Simulation summary

Within vdW-DF-C09, Hf4ZrS5Se5 [Cm] is found to have a calculated width of the largest electronic gap close to E_F of 0.649 eV and a calculated energy gap between occupied and unoccupied states of 0.649 eV.
Mo_Ta in Y3TaO7 [Cmcm] (1 in 4) was studied in HSE06 (remark: doubtful), where its calculated width of the largest electronic gap close to E_F equals 2.093 eV.
V_Ag⁰ in Cs2AgAs [Cmcm] (32-atom cell) was studied in RS-DDH (remark: doubtful), where its calculated width of the largest electronic gap close to E_F equals 0.944 eV and its calculated energy gap between occupied and unoccupied states equals 0.944 eV.
Within HSE06, a neutral Na-on-Ir antisite in NaIrS2 [R-3m] (28-atom cell) is found to have a calculated width of the largest electronic gap close to E_F of 2.135 eV and a calculated energy gap between occupied and unoccupied states of 0.000 eV.
Within PBEsol, V_Al⁰ (site 1 of 2) in HgAl2Po4 [I-4] (35-atom cell) is found to have a calculated width of the largest electronic gap close to E_F of 0.214 eV and a calculated energy gap between occupied and unoccupied states of 0.000 eV.
V_Cd⁰ in Cd2Hg3Te5 [Cm] (30-atom cell) was studied in HSE06, where its calculated width of the largest electronic gap close to E_F equals 0.626 eV and its calculated energy gap between occupied and unoccupied states equals 0.000 eV.
Experimentally, undoped AgAlO2 (Pna21) has a band gap of 2.83 eV. Within HSEsol, B substituting for Al in AgAlO2 [Pna21] (1 in 8) is found to have a calculated width of the largest electronic gap close to E_F of 2.248 eV and a calculated energy gap between occupied and unoccupied states of 2.248 eV.
A freestanding sheet of VNICl3 was studied in LDA, where its calculated width of the largest electronic gap close to E_F equals 1.114 eV and its calculated energy gap between occupied and unoccupied states equals 1.114 eV.
Experiment gives undoped Sr2SnO4 (Cmce) an optical gap of 4.6 eV (roughly, at an unstated temperature, by optical absorption). Within r2SCAN, Ru_Sr in strontium orthostannate [P42/ncm] (1 in 8) (remark: doubtful) is found to have a calculated width of the largest electronic gap close to E_F of 0.790 eV.
Within DD-PBE0, K2SrSnBr6 [R3] is found to have a calculated width of the largest electronic gap close to E_F of 5.300 eV and a calculated energy gap between occupied and unoccupied states of 5.300 eV.
As measured, BaTiO3 (tetragonal, P4mm) has a band gap of 3.3 eV. Within BEEF-vdW, rhombohedral BaTiO3 [R3m] is found to have a calculated width of the largest electronic gap close to E_F of 2.513 eV and a calculated energy gap between occupied and unoccupied states of 2.513 eV.
Within r2SCAN+rVV10, a neutral Sc vacancy (site 1 of 4) in Sc4In2AlN7 [Cm] (42-atom cell) (remark: doubtful: the moment doesn't fit the electron count, so bands are partly filled on this k-mesh) is found to have a calculated width of the largest electronic gap close to E_F of 1.721 eV and a calculated energy gap between occupied and unoccupied states of 0.000 eV.
Bi_Te⁰ (3-fold site) in a sheet of Bi2Sb2Se3Te3 (20-atom cell) was studied in HISS (remark: doubtful: the cells may differ in a second way, such as a distortion that only some of them made, so their differences needn't come from the stated change), where its calculated width of the largest electronic gap close to E_F equals 0.501 eV and its calculated energy gap between occupied and unoccupied states equals 0.352 eV.
A neutral Cu interstitial in Cs2SrMgBi2 [P-4m2] (24-atom cell) was studied in r2SCAN+rVV10, where its calculated width of the largest electronic gap close to E_F equals 0.854 eV and its calculated energy gap between occupied and unoccupied states equals 0.000 eV.
Within HSE06, Zr3TiO8 [P-43m] is found to have a calculated width of the largest electronic gap close to E_F of 5.228 eV and a calculated energy gap between occupied and unoccupied states of 5.228 eV.
Within DD-RSH-CAM, Al_B in Li3ScB2O6 [P21/c] (1 in 8) is found to have a calculated width of the largest electronic gap close to E_F of 9.161 eV and a calculated energy gap between occupied and unoccupied states of 9.161 eV.
Experimentally, undoped WO3 (P21/c) has a band gap of 2.75 eV. Bi_W in tungsten trioxide [P-421m] (1 in 8) was studied in HSE06, where its calculated width of the largest electronic gap close to E_F equals 2.634 eV and its calculated energy gap between occupied and unoccupied states equals 0.000 eV.
Within LC-ωPBE, TiMnCoSn [F-43m] is found to have a calculated width of the largest electronic gap close to E_F of 5.346 eV and a calculated energy gap between occupied and unoccupied states of 5.346 eV.
S_i⁰ in W3MoS5Te3 [Pm] (24-atom cell) was studied in Hartree-Fock (remark: doubtful: the k-mesh, or the interpolation on it, may be too coarse), where its calculated width of the largest electronic gap close to E_F equals 1.073 eV and its calculated energy gap between occupied and unoccupied states equals 1.073 eV.
Within HSE06, a neutral Os vacancy in RuOsSe4 [P2/m] (24-atom cell) is found to have a calculated width of the largest electronic gap close to E_F of 0.474 eV and a calculated energy gap between occupied and unoccupied states of 0.000 eV.
As measured, Zn2TiO4 (cubic inverse spinel, Fd-3m) has an optical gap of 3.56 eV (direct Tauc plot, phase assigned within multiphase powder, diffuse reflectance Tauc plot). Within HSE06, zinc orthotitanate [P4322] is found to have a calculated width of the largest electronic gap close to E_F of 4.241 eV and a calculated energy gap between occupied and unoccupied states of 4.241 eV.
V_Ge⁰ (site 1 of 6) in Ge8S3Se5 [P1] (32-atom cell) was studied in HSE06, where its calculated width of the largest electronic gap close to E_F equals 1.390 eV and its calculated energy gap between occupied and unoccupied states equals 0.000 eV.
AgIn4AlTe8 [P-42m] was studied in DD-RSH-CAM, where its calculated width of the largest electronic gap close to E_F equals 1.379 eV and its calculated energy gap between occupied and unoccupied states equals 1.379 eV.
Sn_P in Zn4P6N12S [I-43m] (1 in 12) was studied in RS-DDH, where its calculated width of the largest electronic gap close to E_F equals 5.135 eV, its calculated energy gap between occupied and unoccupied states equals 0.000 eV, its net magnetic moment of the simulation cell (spin only) equals 1 μ_B and its maximum atom-resolved spin moment equals 0.087 μ_B.
Si_Au⁰ in BaAu2SiSe4 [I222] (32-atom cell) was studied in DSH (remark: doubtful), where its calculated width of the largest electronic gap close to E_F equals 1.044 eV.
Within HSE06, Al_Zn⁰ in Zn3Al2S5Se [R3] (33-atom cell) is found to have a calculated width of the largest electronic gap close to E_F of 3.217 eV and a calculated energy gap between occupied and unoccupied states of 0.000 eV.
Cl_O (site 2 of 3) in ZrMoO5 [C2/c] (1 in 20) was studied in HSE06 (remark: doubtful: it relaxed to a cell whose proportions differ from the given one's by over 8%), where its calculated width of the largest electronic gap close to E_F equals 1.943 eV, its calculated energy gap between occupied and unoccupied states equals 1.943 eV, its net magnetic moment of the simulation cell (spin only) equals 1 μ_B and its maximum atom-resolved spin moment equals 0.472 μ_B.
Within HSE06, Ge_Sn (next to 4 S and 2 Se) in Pb2Sn2S3Se [Pm] (1 in 8) is found to have a calculated width of the largest electronic gap close to E_F of 0.258 eV and a calculated energy gap between occupied and unoccupied states of 0.258 eV.
Within SCAN0, V_Ti⁰ in Ba3Ti2SnO9 [Cmm2] (30-atom cell) (remark: doubtful) is found to have a calculated width of the largest electronic gap close to E_F of 2.321 eV.
Within HSE06, V_S⁰ (site 1 of 4) in Ca2GeS4 [P21] (28-atom cell) is found to have a calculated width of the largest electronic gap close to E_F of 3.018 eV and a calculated energy gap between occupied and unoccupied states of 3.018 eV.
Within HSE06, half-Heusler TiPtGe [F-43m] is found to have a calculated width of the largest electronic gap close to E_F of 1.675 eV and a calculated energy gap between occupied and unoccupied states of 1.675 eV.
Within HSE06, V_Cs⁰ in CsGdMnSe3 [Cmcm] (36-atom cell) (remark: not the ground state) is found to have a calculated width of the largest electronic gap close to E_F of 1.754 eV, a net magnetic moment of the simulation cell (spin only) of 71 μ_B and a maximum atom-resolved spin moment of 6.898 μ_B.